Calculated properties

Cr1 Mn1 O6 Sb2 [R3] | PBE+U | largest spin moment on one atom: 4.120 μB
Co3O4 [Fd-3m] | PBEsol | largest spin moment on one atom: 2.204 μB; vs lab value: ordered moment 3.26 μB (spinel, for Co, 4.2 K, Co2+ on tetrahedral A sites)
Cr3 Si6 V7 [P-62m] | PBE | largest spin moment on one atom: 1.800 μB
M'-GdTaO4 | HSE03 | largest spin moment on one atom: 6.885 μB
CsAgCrF6 [Imma] | PBE+U | largest spin moment on one atom: 2.870 μB
Mn1 S2 Zn1 [Cm], +1% biaxial (001) strain at constant perpendicular cell length | RPBE | largest spin moment on one atom: 4.067 μB
Hf1 S8 V1 Zr2 [P3m1] | PBE | largest spin moment on one atom: 1.149 μB
NaMnSb [P4/nmm], -1% uniaxial strain along [110] | PBEsol | largest spin moment on one atom: 3.584 μB | energy relative to the unstrained cell: 0.392 meV/atom | uniaxial stress, positive in tension: -0.536 GPa; vs lab value: unstrained NaMnSb (P4/nmm): ordered moment 4.08 μB (powder, for Mn, 24 K, neutron diffraction)